DFT (LDA) run on InB2N2P [I-4m2, No. 119] finished: computed band gap = 0.0 eV
DFT-PBEsol run on CaSrSb2N2 [Pm, No. 6] finished: highest zone-centre vibration of the computed cell = 641.7 cm⁻¹, energy of mixing from CaSbN and SrSbN in the P21/m structure = 22.59 meV/atom
DFT-r2SCAN run on intermetallic YAuZnIn [F-43m, No. 216], using the ScAuZnIn cell parameters finished: computed band gap = 0.0 eV
DFT-r2SCAN run on SnHg2GeP4 [I-4, No. 82] finished: density = 6.223 g/cm³, mean distance to the nearest neighbour = 2.421 Å, lattice constant a = 5.819 Å, lattice constant c = 11.29 Å, mean distance from the Hg site to its 4 nearest neighbours = 2.561 Å
TASK run on cesium gold hydride CsAuH2 [R-3m, No. 166] finished: hole mass (harmonic mean over directions) = 1.448 m_e
DFT-r2SCAN run on Hg6Se4TeS [Cm, No. 8] finished: transverse speed of sound in a polycrystal = 1.310 km/s, elastic Debye temperature = 141.8 K
BEEF-vdW run on CaZnO2 [P3121] finished: elastic constant C13 = 63.55 GPa, elastic constant C33 = 136.0 GPa, elastic constant C44 = 26.68 GPa, Poisson's ratio (Hill average) = 0.389, longitudinal speed of sound in a polycrystal = 5.719 km/s, transverse speed of sound in a polycrystal = 2.440 km/s
DFT-PBEsol run on Sc2ZrMg [Pmmm] finished: formation energy = 0.0 eV per atom
MACE-MPA-0 (machine-learned potential) run on Ti3AgN2 [P63/mmc] finished: elastic constant C44 = 46.54 GPa, Poisson's ratio (Hill average) = 0.309, longitudinal speed of sound in a polycrystal = 6.356 km/s, transverse speed of sound in a polycrystal = 3.344 km/s, elastic Debye temperature = 481.4 K
r2SCAN+D3(BJ) run on ordered In0.2Al0.8N [I-4m2, No. 119] finished: lowest optical phonon at the zone centre (negative if imaginary) = 120.9 cm⁻¹, mean electronic relative permittivity = 4.750, long-wavelength refractive index (mean over directions) = 2.179, birefringence (extraordinary less ordinary index) = 0.017; vs experimental value: In0.2Al0.8N (alloy, P63mc): electronic permittivity = 4.8 (film, along c, 300 K, spectroscopic ellipsometry), size of the birefringence = 0.068 (film, at 413 nm, optically positive, spectroscopic ellipsometry)
HSE06+D3(BJ) run on AsPO2F2 [P1, No. 1] finished: volume = 16 Å³ per atom
DFT (LDA) run on NiAs-type beryllium sulphide (remark: doubtful: it includes the strain energy of another functional's geometry) finished: energy relative to the wurtzite structure = 457.1 meV/atom